First-principles data

Task: estimate the hybrid DFT (HSE06) result for the trigonal In3PSb2(11-20) surface [P-3m1, No. 164] (d_slab = 6.0 Å).
Answer: calculated energy gap 0.00 eV

Task: estimate the r²SCAN+SOC result for the monoclinic C2SiTa(010) surface [Cm, No. 8] (d_slab = 4.9 Å).
Answer: calculated energy gap 0.00 eV

Task: estimate the DFT (PBEsol) result for a (010) surface slab of Ir2Ta (about 12 Å thick, with cobalt in place of the outermost iridium).
Answer: calculated energy gap 0.00 eV

Task: estimate the rev-vdW-DF2 result for the tetragonal ordered Hf0.5Zr0.5Ag(110) surface [P4mm, No. 99] (d_slab = 12.1 Å).
Answer: calculated energy gap 0.00 eV

Q: What does DFT (PBEsol) give for the tetragonal Hf4RuZn3(110) surface [P4/mmm, No. 123] (d_slab = 4.6 Å)?
A: The calculated energy gap is 0.00 eV.

Task: estimate the hybrid DFT (HSE06) result for tetragonal barium chromate(VI) (BaCrO4) [I41/a, No. 88].
Answer: calculated energy gap 4.14 eV
When BaCrO4 (Pnma) is measured, the band gap is 2.6 eV.

Q: What does hybrid DFT (HSE06) give for a (001) surface slab of scandium monoarsenide (ScAs) (about 14 Å thick, with lutetium in place of the outermost scandium)?
A: The calculated energy gap is 0.00 eV.

Task: estimate the hybrid DFT (HSE06) result for BaZrO3 [I4/mcm].
Answer: calculated energy gap 4.73 eV
Experimentally, BaZrO3 (perovskite, Pm-3m) has a band gap of 5.0 eV (powder, optical spectroscopy).

Task: estimate the HSE12s result for the orthorhombic Ag9Cu(110) surface [Pmmm, No. 47] (d_slab = 4.6 Å).
Answer: calculated energy gap 0.00 eV

Q: What does DFT (r2SCAN) give for the (100) surface of InGa2P3 [C2/m] (6.0 Å film)?
A: The calculated energy gap is 0.85 eV.

Task: estimate the hybrid DFT (HSE06) result for a (10-10) surface slab of AsPdRh (~11 Å thick, indexed on the ordered crystal's axes, outermost Pd replaced by Cu).
Answer: calculated energy gap 0.00 eV

Task: estimate the HISS result for hexagonal GeIrLa [P63/mmc, No. 194].
Answer: calculated energy gap 0.00 eV
Experimentally, GeIrLa (tI12 (LaPtSi), I41md) has a band gap of 0 eV (a metal, no gap).

Q: What does DFT (PBEsol) give for ZrCoGe [P4/nmm]?
A: The calculated energy gap is 0.00 eV.

Q: What does HSE12s give for tetragonal PtRh8 [I4/mmm, No. 139]?
A: The calculated energy gap is 0.00 eV.

Task: estimate the DFT (r2SCAN) result for the rhombohedral AgAu2Ca4Pd(11-20) surface [R-3m, No. 166] (d_slab = 10.1 Å).
Answer: calculated energy gap 0.00 eV

Q: What does DFT (PBEsol) give for the (110) surface of MoCu4 [I4/mmm] (7.2 Å film)?
A: The calculated energy gap is 0.00 eV.

Task: estimate the hybrid DFT (HSE06) result for the tetragonal InRh2Zr2(100) surface [P4/mbm, No. 127] (d_slab = 3.7 Å).
Answer: calculated energy gap 0.00 eV

Q: What does hybrid DFT (HSE06) give for the (110) surface of Pt [Fm-3m] (9.7 Å film)?
A: The calculated energy gap is 0.00 eV.
In the lab, bulk Pt (Fm-3m) shows a band gap of 0 eV (a metal, no gap).

Q: What does hybrid DFT (HSE06) give for the hexagonal Ag2Ba(11-20) surface [P6/mmm, No. 191] (d_slab = 7.2 Å)?
A: The calculated energy gap is 0.00 eV.

Task: estimate the HISS result for a (110) film of Rh5Ni (about 8 Å thick ({100} on the underlying cubic axes)).
Answer: calculated energy gap 0.00 eV

Task: estimate the DFT-LDA result for the (010) surface of Ca2N2I [C2/c] (6.1 Å film).
Answer: calculated energy gap 0.00 eV

Q: What does DFT (PBEsol) give for a (110) surface slab of iron monosilicide (FeSi) (about 14 Å thick, with ruthenium in place of the outermost iron)?
A: The calculated energy gap is 0.00 eV.

Task: estimate the DFT (r2SCAN) result for the (101) surface of Ba2CaCu2ZnO6 [P4/mmm] (7.3 Å film).
Answer: calculated energy gap 0.00 eV

Q: What does hybrid DFT (HSE06) give for CdSn5Se6 [C2/m]?
A: The calculated energy gap is 0.37 eV.